Calculated properties

When CaCuF6 (space group R-3) (+0.8% biaxial strain in the (0001) plane) is calculated with DFT-r2SCAN (remark: without LO-TO splitting), the highest Γ-point phonon frequency is 570 cm⁻¹.

We ran rVV10 on Ta2CTe2 (space group R-3m) (remark: without LO-TO splitting) and found that its highest Γ-point phonon frequency is 521 cm⁻¹.

When Cu2CdSiSeTe3 (space group Cm) (-3% uniaxial strain along [100]) is calculated with DFT-r2SCAN (remark: without LO-TO splitting), the highest Γ-point phonon frequency is 373 cm⁻¹.

We ran DFT-HSE06 on Sc4Zr2Bi2ON (space group I4/mmm) (remark: without LO-TO splitting) and found that its highest Γ-point phonon frequency is 478 cm⁻¹.

When Mg4ZnSe5 (space group R3m) (at 3 GPa) is calculated with DFT-r2SCAN (remark: without LO-TO splitting), the highest Γ-point phonon frequency is 356 cm⁻¹.

We ran DFT-r2SCAN on SrAl2Te4 (space group P4/nbm) (remark: without LO-TO splitting) and found that its highest Γ-point phonon frequency is 367 cm⁻¹.

When ordered Cd0.5Hg0.25Zn0.25Te (space group P-4m2) is calculated with PET-MAD-S 1.6 (machine-learned potential) (remark: without LO-TO splitting), the highest Γ-point phonon frequency is 174 cm⁻¹.

We ran SevenNet-l3i5+D3(BJ) (machine-learned potential) on ordered Ba0.5Sr0.5ZrO3 (space group Imm2) (remark: without LO-TO splitting) and found that its highest Γ-point phonon frequency is 788 cm⁻¹.

We ran DFT-r2SCAN on iridium diselenide (IrSe2) (space group P42/mnm) (remark: without LO-TO splitting) and found that its highest Γ-point phonon frequency is 282 cm⁻¹.

We ran DFT-PBEsol on ordered SbGaS2.5Se0.5 (space group C2) (remark: without LO-TO splitting) and found that its highest Γ-point phonon frequency is 368 cm⁻¹.

When CaScCuTe3 (space group Cmcm) is calculated with DFT-r2SCAN (remark: without LO-TO splitting), the highest Γ-point phonon frequency is 233 cm⁻¹.

We ran DFT (LDA) on ordered Mg0.25Cd0.25Zn0.5S (space group P-42m) (remark: without LO-TO splitting) and found that its highest Γ-point phonon frequency is 374 cm⁻¹.

We ran MACE-MPA-0 (machine-learned potential) on TiMoCo2 (space group Cmmm) (remark: without LO-TO splitting) and found that its highest Γ-point phonon frequency is 239 cm⁻¹.

We ran DFT-PBEsol on Ti3Ru2Ir (space group P4/mmm) (remark: without LO-TO splitting) and found that its highest Γ-point phonon frequency is 314 cm⁻¹.

We ran PET-OMat-S (machine-learned potential) on MnCo2In (space group Fm-3m) (remark: without LO-TO splitting) and found that its highest Γ-point phonon frequency is 238 cm⁻¹.

We ran DFT-PBEsol on BaLaCu2Ge2 (space group P4mm) (remark: without LO-TO splitting) and found that its highest Γ-point phonon frequency is 200 cm⁻¹.

We ran PET-MAD-S 1.6 (machine-learned potential) on ordered Zn1.5Cd0.5InPN4 (space group P1) (remark: without LO-TO splitting) and found that its highest Γ-point phonon frequency is 909 cm⁻¹.

We ran PET-MAD-S 1.6 (machine-learned potential) on Cs2KSc3Te6 (space group C2/m) (remark: without LO-TO splitting) and found that its highest Γ-point phonon frequency is 245 cm⁻¹.

When KTlSeS (space group Ima2) (uniaxial strain ∥ [010]: +2.25%) is calculated with DFT-r2SCAN (remark: without LO-TO splitting), the highest Γ-point phonon frequency is 271 cm⁻¹.

When HfZrTiN2 (space group R3m) is calculated with PET-OMAD-S (machine-learned potential) (remark: without LO-TO splitting), the highest Γ-point phonon frequency is 528 cm⁻¹.

We ran MACE-MPA-0 (machine-learned potential) on NiAs-type IrSb (remark: without LO-TO splitting) and found that its highest Γ-point phonon frequency is 172 cm⁻¹.

We ran DFT-PBEsol on TiCoCuSn (space group F-43m) (remark: without LO-TO splitting) and found that its highest Γ-point phonon frequency is 227 cm⁻¹.

When HfZr2C3 (space group P3m1) (+0.8% biaxial strain in the (0001) plane) is calculated with DFT-HSE06 (remark: without LO-TO splitting), the highest Γ-point phonon frequency is 681 cm⁻¹.

When TiW2RuN4 (space group P-3m1) is calculated with SevenNet-0 (machine-learned potential) (remark: without LO-TO splitting), the highest Γ-point phonon frequency is 624 cm⁻¹.

We ran DFT-r2SCAN on ordered CsPbICl1.5Br0.5 (space group Amm2) (remark: without LO-TO splitting) and found that its highest Γ-point phonon frequency is 217 cm⁻¹.

We ran BLYP on zinc-blende boron phosphide (space group F-43m) (uniaxial strain ∥ [110]: +1%) (remark: without LO-TO splitting) and found that its highest Γ-point phonon frequency is 774 cm⁻¹. Experimentally, unstrained BP (zinc blende, F-43m) has a highest zone-centre phonon of 794 cm⁻¹ (300 K, Raman scattering).

We ran DFT-HSE06 on D1a MoNi4 (remark: without LO-TO splitting) and found that its highest Γ-point phonon frequency is 264 cm⁻¹.

When ordered Ta0.5Nb0.5RhPtZn (space group C222) is calculated with DFT-r2SCAN (remark: without LO-TO splitting), the highest Γ-point phonon frequency is 244 cm⁻¹.

We ran SevenNet-l3i5 (machine-learned potential) on BaFeSO6 (space group P312) (remark: without LO-TO splitting) and found that its highest Γ-point phonon frequency is 695 cm⁻¹.

When In2Sn (space group C2/m) is calculated with PET-OMAD-S (machine-learned potential) (remark: doubtful: it relaxed to a cell whose proportions differ from the given one's by over 8%; without LO-TO splitting), the highest Γ-point phonon frequency is 104 cm⁻¹.

When YAl (space group Cmcm) is calculated with DFT-PBEsol (remark: without LO-TO splitting), the highest Γ-point phonon frequency is 318 cm⁻¹.

We ran DFT-r2SCAN on Nb2Ti3Ir (space group R-3m) (remark: without LO-TO splitting) and found that its highest Γ-point phonon frequency is 417 cm⁻¹.